r2SCAN meta-GGA run on Ni2VNb [P4/mmm] finished: unscreened Drude plasma energy = 5.89 eV, lowest plasmon energy ħω_pl = 15.72 eV, −ε1/ε2 at 633 nm = 0.38, opaque-surface solar absorptance α_sol = 34 %, visible light transmittance of a 10 nm film = 22 %, width of the hyperbolic frequency range = 0.00 eV
r2SCAN meta-GGA run on ScCa3Se4 [P4/mmm] finished: visible light transmittance of a 10 nm film = 94 %, width of the hyperbolic frequency range = 0.39 eV, avg. Im ε_inter for λ from 800 to 2500 nm = 3.3
r2SCAN meta-GGA run on Bi2RhNi [P-3m1] finished: L* = 77, CIELAB a* = 7, yellowness (b*) = 0.00, metric chroma C*ab = 7
r2SCAN meta-GGA run on C54 TiSi2 [Fddd] (remark: metallic, and in good metals electrons carry most of the heat) finished: electronic heat conductivity λe at 300 K by the Wiedemann–Franz–Lorenz law = 66 W/(m·K), Pugh's ratio B/G = 1.22, compressional wave velocity = 8.69 km s⁻¹, vt = 5.44 km s⁻¹, mean sound velocity vm = 5.99 km s⁻¹, Debye temperature (ΘD) = 741 K, minimum lattice contribution to the thermal conductivity = 1.9 W/(m·K) [experimental value: longitudinal speed of sound = 8.629 km/s (single crystal, Hill average of Nakamura's measured single-crystal elastic constants), transverse speed of sound = 5.345 km/s (single crystal, Hill average of Nakamura's measured single-crystal elastic constants), mean speed of sound = 5.894 km/s (single crystal, Hill average of Nakamura's measured single-crystal elastic constants), Debye temperature = 727 K (single crystal, from elastic constants, Hill average of Nakamura's measured single-crystal elastic constants)]